DFT results

2H-zinc selenide, (10-10) surface plane, slab thickness = 3.5 Å by PBE => computed band gap 2.22 eV [measured: bulk ZnSe (wurtzite, P63mc): band gap 2.8 eV]
Hg2ZnTe3 [Imm2], (010) surface, 6.9 Å film by r²SCAN+rVV10 (remark: doubtful: it includes the strain energy of another functional's geometry) => surface energy 0.28 J/m2
zirconium titanate (ZrTiO4) [Pmma], (100) surface plane, slab thickness = 5.8 Å by LDA+U => computed smallest direct gap 2.954 eV [measured: bulk ZrTiO4 (alloy, Pbcn): band gap 3.65 eV (diffuse reflectance at room temperature)]
CaMnFeP2 [I-4m2], (100) surface plane, slab thickness = 7.6 Å by PBE (remark: doubtful) => density of states within about 0.2 eV of the Fermi level 1.105 states/eV per atom
K2PdC2 [P-3m1], (11-20) surface plane, slab thickness = 7.8 Å by PET-OMat-S (machine-learned potential) => surface energy 0.32 J/m2
Zr2CO [R-3m], (10-10) surface plane, slab thickness = 5.7 Å by LDA => density of states within about 0.2 eV of the Fermi level 0.602 states/eV per atom
anatase-type zirconia, (100) surface plane, slab thickness = 6.0 Å by MACE-MPA-0 (machine-learned potential) => surface energy 0.83 J/m2 [measured: ZrO2 (monoclinic, P21/c): mean surface energy 3.4 J/m² (surface enthalpy, anhydrous surface, averaged over facets, calorimetry on nanoparticles)]
cubic SrF2 [Fm-3m], (110) surface, 4.1 Å film by HSE06@PBE => computed smallest direct gap 7.862 eV
Na3AgO [R-3m], Cd substituting for Ag, 1 in 7 by PBEsol => substitution energy -0.03 eV
Sc2S3 [C2/m], (010) surface, 16.4 Å film by vdW-DF-cx => electron affinity 4.21 eV
hafnium silicate (HfSiO4) [I41/amd], (110) surface plane, slab thickness = 9.4 Å by PBEsol => electron affinity 3.62 eV
Al4P2AsSb [R3m], (11-20) surface plane, slab thickness = 8.0 Å by revPBE+D3(BJ) => ionization potential 5.09 eV
Ag3Sb [Pmmn], (100) surface, 12.0 Å film by PBEsol => surface energy 0.65 J/m2
arsenic trisulfide (As2S3) [P-1], 2D form, 1 monolayer by LDA => electron affinity 3.78 eV
lithium orthoantimonate (Li3SbO4) [I4/mmm] by r2SCAN => volume 9.1 Å³/atom [measured: Li3SbO4 (P2/c): volume 9.49 Å³/atom (293 K, diffraction)]
Bi2Te2S, 2D form by HSE06 => computed band gap 1.55 eV
TiNbSiGe [Cm] by r2SCAN => density of states within about 0.2 eV of the Fermi level 0.418 states/eV per atom, mean Fermi velocity 5.269 10⁵ m/s
chalcopyrite beryllium silicon nitride [I-42d], (110) surface plane, slab thickness = 8.6 Å by PBE => surface energy 2.41 J/m2
SnGeO4 [P-421m], neutral missing Ge atom (v_{Ge}), supercell of 24 atoms by PBE => net spin moment of the cell 3.973 μB, largest spin moment on one atom 0.393 μB
sphalerite-type cadmium telluride, (110) surface plane, slab thickness = 11.6 Å by PBEsol => electron affinity 3.93 eV [measured: CdTe (zinc blende, F-43m): electron affinity 4.3 eV]
Co2AsI [P-6m2], (11-20) surface plane, slab thickness = 9.0 Å by PBEsol => density of states within about 0.2 eV of the Fermi level 1.037 states/eV per atom
NaGdSSe [R3m], (11-20) surface, 8.1 Å film by SevenNet-0 (machine-learned potential) => surface energy 0.70 J/m2
CoPtSi4 [R-3m], (11-20) surface plane, slab thickness = 5.9 Å by PBE => computed band gap 0.00 eV
Ga2TeSe [P3m1], neutral antisite Se on the Te sublattice (Se_{Te}) (site 1 of 2), supercell of 32 atoms by PBE+D3(BJ) => mean outward shift of the defect site's first shell of neighbours -0.058 Å, largest shift of a host atom 0.058 Å